Calculated properties

Calculations on Hf5N5SO [Cm, #8] with LDA yield a N(E) within ~0.4 eV of EF of 0.112 states/eV per atom. Calculations on a Zn2ZrHf(1 1 0) slab [P4mm, #99] (thickness t = 4.3 Å) with MACE-MPA-0 (machine-learned potential) yield a surface energy σ of 1.32 J m⁻². With PBEsol, we obtain for a WVSi4(0 1 0) slab [Cmmm, #65] (thickness t = 3.9 Å) a work function φ of 4.40 eV. Calculations on a NiPdSi2(1 0 0) slab [Pmn21, #31] (thickness t = 5.1 Å) with LDA (remark: doubtful: it includes the strain energy of another functional's geometry) yield a surface energy σ of 1.94 J m⁻². With PBEsol, we obtain for a GaInS3(11-20) slab [R3c, #161] (thickness t = 9.5 Å) an electron affinity (EA) of 5.39 eV. Calculations on a C49-TiSi2(0 0 1) slab (thickness t = 3.6 Å) with BLYP (remark: doubtful: it includes the strain energy of another functional's geometry) yield a surface energy σ of 1.16 J m⁻². Calculations on Zr3SiO8 [P2/m, #10] with HSE06@PBE yield a calculated band gap Eg of 4.63 eV. Experimentally, WMoS2Se2 (alloy, P63/mmc) has an optical gap of 1.74 eV (nanostructure, UV-Vis absorbance). With rVV10, we obtain for Ta substituting for W in WMoS2Se2 [P3m1] (1 in 4) a calculated largest energy gap near the Fermi level of 0.489 eV and a calculated HOMO-LUMO energy gap ΔEHL of 0.000 eV. With r²SCAN+rVV10, we obtain for a substitutional antimony impurity at the magnesium site (Sb_Mg) (next to 1 S and 3 Te) in Mg3S2Te [P3m1, #156] (sublattice concentration 1/12) (remark: doubtful: it includes the strain energy of another functional's geometry) an energy of substitution of 3.88 eV. With PBE, we obtain for a 211 MAX phase AlV2C(10-10) slab (thickness t = 7.6 Å) a N(E) within ~0.2 eV of EF of 0.925 states/eV per atom. With SevenNet-l3i5 (machine-learned potential), we obtain for a B1 BaSe(1 1 0) slab (thickness t = 9.4 Å) a surface energy σ of 0.52 J m⁻². With PET-MAD-S 1.6+D3(BJ) (machine-learned potential), we obtain for ScYN2 [P4/nmm, #129] a bulk modulus B0 of 161 GPa.